TaV (P4/mmm), 3 + 3 superlattice by r²SCAN => electrical resistivity at 300 K 32 μΩ cm
CaScTaIr$_{2}$ (I$\bar{4}$m2) by PBEsol => electrical resistivity at 300 K 56 μΩ cm
PtB (Pnma), on the lattice of NiB by PBEsol => electrical resistivity at 300 K 12 μΩ cm
IrCu$_{3}$ (Pmmm), on the lattice of IrRh3 by PBEsol => electrical resistivity at 300 K 20 μΩ cm
SrMgZn (P4/nmm) by r²SCAN => electrical resistivity at 300 K 16 μΩ cm
delafossite PdCoO$_{2}$, +1% uniaxial strain along [0001] by PBEsol => electrical resistivity at 300 K 5 μΩ cm; vs experiment: PdCoO2 (delafossite 3R, R-3m): resistivity = 3.1 μΩ cm (in the basal plane, 295 K, four-wire transport on focused-ion-beam-patterned crystal)
YZr2Au (P4mm), on the lattice of YZr2Ni by PBEsol => electrical resistivity at 300 K 52 μΩ cm
AlYSn$_{2}$ (I4/mmm) by r²SCAN => electrical resistivity at 300 K 20 μΩ cm
Ir$_{5}$LiAl$_{4}$ (P4/mmm) by PBEsol => electrical resistivity at 300 K 4 μΩ cm
tantalum monoarsenide (TaAs) (Immm), on the lattice of TaSi by PBEsol => electrical resistivity at 300 K 36 μΩ cm; vs experiment: unstrained TaAs (I41md): resistivity = 35 μΩ cm (single crystal, 300 K)
TaWZr$_{2}$C$_{4}$ (P2/m) by PBEsol => electrical resistivity at 300 K 32 μΩ cm
LaScAl2 (Fm-3m), on the lattice of LaScZn2 by PBEsol => electrical resistivity at 300 K 28 μΩ cm
HfIr2Cu (I4/mmm), on the lattice of TaIr2Cu by r²SCAN => electrical resistivity at 300 K 22 μΩ cm
RuPt$_{3}$ (Cmmm) by PBEsol => electrical resistivity at 300 K 16 μΩ cm
TaSiC$_{2}$ (P6$_{3}$mc) by r²SCAN => electrical resistivity at 300 K 37 μΩ cm
ScTiIr$_{2}$ (Cmmm), on the lattice of ScHfIr2 by PBEsol => electrical resistivity at 300 K 34 μΩ cm
NbWMo2 (Imm2) by PBEsol => electrical resistivity at 300 K 4 μΩ cm
Ta$_{3}$Mo (P2/m) by r²SCAN => electrical resistivity at 300 K 17 μΩ cm
SrMgCuGa (R3m) by PBEsol => electrical resistivity at 300 K 24 μΩ cm
Zr$_{4}$Ge$_{2}$CN (P$\bar{3}$m1) by r²SCAN => electrical resistivity at 300 K 33 μΩ cm
WMoSi$_{2}$ (P4mm) by r²SCAN => electrical resistivity at 300 K 20 μΩ cm
ZrTa$_{2}$Ru (P4mm) by r²SCAN => electrical resistivity at 300 K 18 μΩ cm
Au2Cu (I4/mmm) by r²SCAN => electrical resistivity at 300 K 3 μΩ cm
TaRh$_{2}$Ni (P4/mmm) by r²SCAN => electrical resistivity at 300 K 20 μΩ cm
W$_{4}$GeSi$_{7}$ (P4mm) by r²SCAN => electrical resistivity at 300 K 12 μΩ cm
HfPd2 (Immm), on the lattice of TaPd2 by r²SCAN => electrical resistivity at 300 K 14 μΩ cm
Heusler HfCu2Al (Fm-3m) by PBEsol => electrical resistivity at 300 K 13 μΩ cm
Ca$_{4}$CuZn (P4/mmm) by r²SCAN => electrical resistivity at 300 K 20 μΩ cm
BaMgPt$_{2}$In (I$\bar{4}$m2), on the lattice of BaMgPt2Al by r²SCAN => electrical resistivity at 300 K 16 μΩ cm
MgYInCu (F-43m), on the lattice of MgYAgCu by PBEsol => electrical resistivity at 300 K 15 μΩ cm
Zr3Ti3C4 (C2) by r²SCAN => electrical resistivity at 300 K 98 μΩ cm
Y$_{2}$AgSn (Amm2) by r²SCAN => electrical resistivity at 300 K 43 μΩ cm